First-principles data

Formula & Space group & Case & Theory & Remark & Result & experiment \\
\hline
AgCuZnSiSe₄ & #82 & - & PET-OMat-S (machine-learned potential) & - & volume 23.4 Å³/atom & - \\
MnCu₅ & #65 & - & DFT (LDA) & doubtful: it includes the strain energy of another functional's geometry & formation energy 0.18 eV/atom & - \\
Ga₂TeS & #164 & - & PET-OMat-S+D3(BJ) (machine-learned potential) & - & volume 25.6 Å³/atom & - \\
KSrMg4 & F-43m & - & DFT (r2SCAN) & - & density 1.907 g/cm³; mean distance to the nearest neighbour 3.435 Å; lattice constant a 9.205 Å; mean distance from the K site to its 16 nearest neighbours 3.860 Å & - \\
CrBiO4 & C2/c & - & r2SCAN+rVV10 & - & magnetic moment 0.17 μB/atom & - \\
germanium(IV) oxide & #40 & - & DFT (LDA) & - & calculated band gap 3.72 eV & GeO2 (rutile, P42/mnm): band gap = 4.68 eV \\
Na₂YCuI₅Br & #1 & - & DFT (LDA) & - & calculated smallest direct gap 2.483 eV & - \\
half-Heusler ZrRuTe & - & - & SCAN & - & electron effective mass 0.28 m_e & - \\
AuMnO₂ & #12 & - & DFT (LDA) & not the ground state & density of states within about 0.2 eV of the Fermi level 0.217 states/eV per atom; mean Fermi velocity 2.195 10⁵ m/s; spin polarisation near the Fermi level -2.83 %; largest spin moment on one atom 3.145 μB & - \\
Y₂LiSi₂ & #127 & - & r2SCAN+rVV10 & - & volume 21.4 Å³/atom & - \\
bismuth sesquioxide & #167 & - & SCAN+rVV10 & - & volume 15.8 Å³/atom & Bi2O3 (P-421c): volume = 16.91 Å³/atom (diffraction) \\
Ca₂ZnNi₂ & #71 & - & PET-OMat-S (machine-learned potential) & - & shear modulus (Hill average) 29.67 GPa; Young's modulus (Hill average) 76.57 GPa; Poisson's ratio (Hill average) 0.290; longitudinal speed of sound in a polycrystal 4.701 km/s; transverse speed of sound in a polycrystal 2.555 km/s; elastic Debye temperature 316.9 K & - \\
BaMnFeP2 & I-4m2 & - & r2SCAN+rVV10 & - & largest spin moment on one atom 3.114 μB & - \\
Li₂CdSiSe₂STe & #8 & under biaxial strain of +2.4% in the (001) plane & DD-r2SCANH & - & calculated band gap 2.81 eV & - \\
ScPtPdIn & #216 & - & MACE-MPA-0 (machine-learned potential) & - & lowest optical phonon at the zone centre (negative if imaginary) 76.70 cm⁻¹ & - \\
BaAgAl3 & I4mm & on the lattice of BaAgGa3 & DFT (PBEsol) & doubtful & Drude plasma energy (along c) 4.270 eV & - \\
Be₂Zn₂STe₃ & #25 & - & GLLB-SC & doubtful & electron effective mass 0.32 m_e & - \\
AuCu & #12 & - & DFT (PBEsol) & - & density of states within about 0.4 eV of the Fermi level 0.294 states/eV per atom & - \\
Zr₃Hf₂TiGe₂Si & #38 & - & DFT (r2SCAN) & - & volume 19.1 Å³/atom & - \\
copper monoxide & #131 & under biaxial strain of +4.5% in the (100) plane & vdW-DF-cx & - & density of states within about 0.2 eV of the Fermi level 0.559 states/eV per atom; mean Fermi velocity 2.922 10⁵ m/s; energy relative to the unstrained cell 39.91 meV/atom; mean in-plane stress, positive in tension 12.61 GPa & - \\
Ca6STeSe4 & C2/m & - & DFT (PBEsol) & without LO-TO splitting & highest zone-center phonon 254 cm-1 & - \\
SnMoS3Te & P3m1 & - & r2SCAN+rVV10 & - & lowest optical phonon at the zone centre (negative if imaginary) -45.30 cm⁻¹ & - \\
Ni₂Sn & #227 & - & DFT (r2SCAN) & without LO-TO splitting & highest zone-center phonon 337 cm-1 & - \\
ZrNbSe₄ & #10 & - & vdW-DF-cx & - & formation energy -1.13 eV/atom & - \\
VSe & P63/mmc & -1% uniaxial strain along [0001] & DFT (PBEsol) & not the ground state & magnetic moment 1.01 μB/atom & - \\
SnGe4Si & Imm2 & - & hybrid DFT (HSE06) & without LO-TO splitting & highest zone-center phonon 382 cm-1 & - \\
LaInSe₂ & #31 & - & AM05 & - & volume 26.0 Å³/atom & - \\
Ti₅Pt₃ & #123 & - & PET-OMat-S (machine-learned potential) & - & shear modulus (Hill average) 44.65 GPa; Young's modulus (Hill average) 122.3 GPa; elastic constant C11 191.4 GPa; elastic constant C12 158.1 GPa; elastic constant C13 130.4 GPa; elastic constant C33 192.8 GPa & - \\
tetragonal barium dioxide & - & - & DFT (LDA) & - & calculated smallest direct gap 1.988 eV & - \\
WAl₅ & #155 & - & DFT (r2SCAN) & without LO-TO splitting & highest zone-center phonon 416 cm-1 & - \\
Ni₂VSi₃ & #115 & - & DFT (PBEsol) & - & density of states within about 0.4 eV of the Fermi level 0.658 states/eV per atom; highest zone-centre vibration of the computed cell 387.1 cm⁻¹ & - \\
trititanium tetranitride & #12 & lattice parameters set to Hf₃N₄ values & hybrid DFT (HSE06) & - & calculated band gap 1.36 eV & unstrained Ti3N4 (phase not stated): optical gap = 0.93 eV \\